First-principles data

[r2SCAN+DMFT at 600 K with a fixed double counting] SmCrCoSi2 (space group P4/nmm, #129), double counting: fixed, bands: r2scan, kelvin: 600 (remark: 4f levels left out): magnetic ions' share of the states at the poorer edge of the gap by DMFT, taken as 0 if there is no gap or a wide band sets it = 0.00 %
[r²SCAN] Li5SbSe (space group P63/mmc, #194): calculated least direct gap = 1.90 eV, calculated band gap with spin-orbit coupling = 1.38 eV
[r²SCAN] TmTe (space group P63/mmc): volume = 28.1 Å³ per atom [measured: TmTe (Fm-3m): volume = 31.82 Å³/atom (diffraction)]
[r²SCAN] AuAlSi2 (space group C2/m, #12): formation energy = -0.16 eV per atom
[r²SCAN] Nb4V12BeB9 (space group P4/mcc, #124): formation energy = -0.62 eV per atom
[r²SCAN] Ca2FeRh4B4 (space group Fmmm, #69): bulk modulus = 156 GPa
[r²SCAN] Ti2InN (10-12) (space group P63/mmc, #194): work function = 3.53 eV
[r2SCANh] α-Fe2O3 (space group R-3c): largest atomic moment = 3.86 μB, magnetisation = 0.00 T, lead of parallel spins over the best other order = -284 meV per magnetic atom [measured: ordered moment = 4.9 μB (α, for Fe), saturation magnetisation = 0.003 T (α, weak moment of canted antiferromagnet)]
[BEEF-vdW] D019 ZrNi3 (space group P63/mmc, #194): formation energy = -0.48 eV per atom
[r²SCAN] LiCrS2 (10-13) (space group P63mc, #186) (remark: may be polar): surface energy = 0.90 J/m²
[r²SCAN] LiCo2Si (331) (space group Fm-3m, #225), nonmagnetic calculation: work function = 3.78 eV
[r2SCAN+rVV10] TaCo3CuAs4 (space group Pm): net magnetic moment = 0.00 μB per atom
[AMSET (on r2SCAN's bands)] ordered ZnSe0.5S0.5 (space group P-42c, #112): mobility of electrons in the cell = 353.5 cm²/(V s), mobility of holes in the cell = 35.2 cm²/(V s)
[r²SCAN] ordered FeSn0.5Ge0.5 (space group P-3m1, #164) (remark: the magnetic order is undecided): largest atomic moment = 2.62 μB, magnetisation = 0.71 T, size of the spin polarisation at Fermi level = 16 %, lead of parallel spins over the best other order = 0.0 meV per magnetic atom
[r²SCAN] CuHf6O13 (space group P-1, #2): volume = 11.5 Å³ per atom
[r²SCAN] CrB5 (space group P-6m2, #187): net magnetic moment = 0.00 μB per atom
[r2SCAN+U] Sr2BiFeO6 (space group P21/c, #14): formation energy = -2.19 eV per atom
[optB86b-vdW] SnNbSe4 (space group P2/m): volume = 23.9 Å³ per atom
[GW (G₀W₀@HSE06)] RbBi3S5 (space group Pnma, #62): calculated band gap = 2.24 eV
[r2SCAN+U] Zn7Fe2O10 (space group R3m, #160): density = 5.53 g/cm³, energy above competing phases = 29 meV/atom
[HSE06] BiGaO3 (space group Pcca): calculated least direct gap = 3.15 eV
[r²SCAN] Hf2SiO6 (space group P2/c, #13): formation energy = -3.52 eV per atom
[r2SCAN+U] FeTi(BO3)2 (space group R-3): calculated least direct gap = 1.76 eV
[r²SCAN] Na3Os5Pb2 (space group P-3m1, #164): density = 10.42 g/cm³, energy above competing phases = 974 meV/atom, cohesive energy = 4.10 eV/atom, states at Fermi level = 0.49 per eV per atom
[r²SCAN] BaCoN (space group Pnma, #62): shear modulus = 23 GPa, Young's modulus = 60 GPa
[derived from VASP (r2SCAN) and from the RPA on formation and cohesion (on r2SCAN's orbitals)] TiMo2N4 (space group Pbcn, #60): disagreement between the RPA's formation energy and the functional's = 0.20 eV per atom
[r2SCAN+rVV10] V4SiAs4 (space group Pmmn, #59): net magnetic moment = 0.00 μB per atom
[r2SCAN+DMFT at 600 K with a fixed double counting, paramagnetic] Ti2Co3IrIn2 (space group Pn-3m, #224), double counting: fixed, bands: r2scan, kelvin: 600: paramagnet's gap by DMFT = 0.0 eV, paramagnet's largest lasting local moment along one axis by DMFT = 0.50 μB, largest instantaneous local moment along one axis by DMFT = 1.54 μB
[r²SCAN] NiCoSeS3 (space group P21): formation energy = -0.39 eV per atom
[classical Monte Carlo in a field (on HSE06's couplings and r2SCAN+U's moments)] NiMnTi2O6 (space group R3, #146): peak entropy change in 5 T per volume = 41 mJ/(cm³ K), peak entropy change in 5 T = 8.4 J/(kg K)
[r²SCAN] Cr5B2 (space group I4/mcm, #140): volume = 10.1 Å³ per atom
[r²SCAN] AsP (space group P213, #198): bulk modulus = 40 GPa